crystal  symmetry  system  method  remark  result  expt.
VSiC2  P63mc  -  r²SCAN  -  volume 10.9 Å³ per atom  -
Na2Zn2CSe  P4mm, no. 99  +3% [110] uniaxial strain  PBE+D3(BJ)  -  volume 16.9 Å³ per atom  -
ordered Mg0.75Zn0.25S  Cm, no. 8  -  r²SCAN  -  computed min. direct gap 3.390 eV  -
Sr2RuSnO6  I4/m, no. 87  -  LDA  -  density of states within about 0.4 eV of the Fermi energy 0.407 states/eV per atom; DOS spin polarization near EF -65.08 %; largest atomic spin magnetic moment 1.197 μB  -
CrTiHfN3  P3m1, no. 156  uniaxial strain ∥ [0001]: +2.4%, transverse dimensions constant  GGA-PBEsol  -  density of states within about 0.4 eV of the Fermi energy 0.353 states/eV per atom; largest atomic spin magnetic moment 2.182 μB; strain energy per atom 6.870 meV/atom; uniaxial stress σ (positive in tension) 9.649 GPa  -
cubic perovskite cesium calcium fluoride  Pm-3m, no. 221  (001) biaxial strain, ε = +2%  GGA-PBE  -  volume 19.8 Å³ per atom  -
ordered Si0.5Ge0.5  P6_3/mmc, no. 194  pressure: 4 GPa  GGA-PBE  doubtful: it includes the strain energy of another functional's geometry  ΔH relative to the zinc blende (B3) phase 240.8 meV/atom  -
Ga2AlSbAs2  P3m1, no. 156  -  GGA-PBEsol  doubtful  hardness (Vickers, empirical estimate) 5.054 GPa; polycrystalline transverse sound velocity 2.621 km s⁻¹; Debye characteristic temperature from elastic data 297.4 K  -
HfZrN2Br2  -  atomically thin sheet, uniaxial ΔL/L0 = +3% along the in-plane direction orthogonal to a shortest lattice vector  r²SCAN  doubtful  IP 6.53 eV  -
Pb3SnO  Pm-3m, no. 221  -  optB86b-vdW  -  incompressibility 60 GPa  -
SrMnO3 (strontium manganite)  I4/mcm, no. 140  lattice fixed to that of CaMnO3  RPBE  -  total magnetic moment per atom 0.00 Bohr magnetons per atom  -
HfS2 (hafnium disulfide)  -  atomically thin sheet  GGA-PBE  -  computed min. direct gap 2.112 eV  -
CeOTe  P3m1, no. 156  -  HSE  -  largest atomic spin magnetic moment 0.302 μB  -
SnZn2Te3  I4/mmm, no. 139  -  GGA-PBE  -  mass per unit volume 6.536 g cm⁻³; nearest-neighbor distance averaged over all atoms 2.899 Å; unit-cell parameter a 4.254 Å; c-axis length 17.75 Å; mean bond length between the Zn site and its 6 nearest neighbours 2.977 Å  -
La3ReO8  Cmcm, no. 63  -0.5% [100] uniaxial strain  GGA-PBEsol  -  computed bandgap energy 1.84 eV  -
In2AlP2As  P3m1, no. 156  -  PBEsol+D3(BJ)  -  volume 23.8 Å³ per atom  -
BaHfFe2Si2  P4mm, no. 99  (100) biaxial strain, ε = -1.6%  GGA-PBE  -  volume 20.0 Å³ per atom  -
ordered In0.25Ga0.75N  Amm2, no. 38  (010) biaxial strain, ε = -0.5%  PET-OMat-S+D3(BJ) (machine-learned potential)  -  strain energy per atom 0.612 meV/atom; average of the two in-plane principal stresses (tension taken as positive) -1.613 GPa  -
HfZr2O6  C2, no. 5  +2.4% [100] uniaxial strain  GGA-PBEsol  -  effective mass of electrons 0.64 m_e  -
Sb2Se3 (antimony selenide)  Pnma, no. 62  -  PBE+D3(BJ)  -  formation enthalpy -0.27 eV/atom  formation enthalpy -128 kJ/mol (at 298.15 K, by direct synthesis calorimetry)
LiAlSn2O6  R3, no. 146  (0001) biaxial strain, ε = +1.2%  GGA-PBEsol  -  volume 10.8 Å³ per atom  -
ZnSiCl6  P3, no. 143  -  r²SCAN  -  volume 22.1 Å³ per atom  -
CdGeCS  Pmm2  -  PET-MAD-S 1.6 (machine-learned potential)  -  formation enthalpy 0.22 eV/atom  -
ordered FeS0.5Se0.5  P4/nmm, no. 129  -  LDA  doubtful  density of states within about 0.2 eV of the Fermi energy 0.637 states/eV per atom  -
Ru4IrCu3Al6  Amm2  +1% biaxial strain in the (001) plane  r²SCAN  -  volume 13.3 Å³ per atom  -
Pb2ZrHfO6  Amm2, no. 38  -  r²SCAN  doubtful: it includes the strain energy of another functional's geometry  formation enthalpy -2.80 eV/atom  -
HfZrGe2O8  I-4m2, no. 119  -  GGA-PBE  -  C13 133.0 GPa; C33 416.5 GPa; C44 85.64 GPa; Poisson's ratio (Hill) 0.309; polycrystalline longitudinal sound velocity 6.998 km s⁻¹; polycrystalline transverse sound velocity 3.676 km s⁻¹  -
WTiSe2Te2  P-6m2, no. 187  -  GGA-PBE  -  density of states within about 0.2 eV of the Fermi energy 0.460 states/eV per atom  -
CuSn2ZnO4  P4mm, no. 99  -  PBE+D3(BJ)  -  volume 14.5 Å³ per atom  -
β-nickel monoaluminide  -  (110) biaxial strain, ε∥ = -3%, ε⊥ = 0  GGA-PBE  -  density of states within about 0.2 eV of the Fermi energy 0.404 states/eV per atom; mean carrier speed at the Fermi energy 7.119 10⁵ m/s; strain energy per atom 29.30 meV/atom; average of the two in-plane principal stresses (tension taken as positive) -13.65 GPa  -
Zn6S5Te  P3m1, no. 156  -  SevenNet-l3i5 (machine-learned potential)  -  Hill-averaged shear modulus GH 21.67 GPa; Hill Young's modulus EH 58.33 GPa; C11 93.70 GPa; C12 49.87 GPa; C13 41.39 GPa; C33 115.3 GPa  -
In2GaP3  Imm2, no. 44  sheared by +6.75% between the [010] and [001] axes  LDA  -  strain energy per atom 17.08 meV/atom; shear stress component 3.504 GPa  -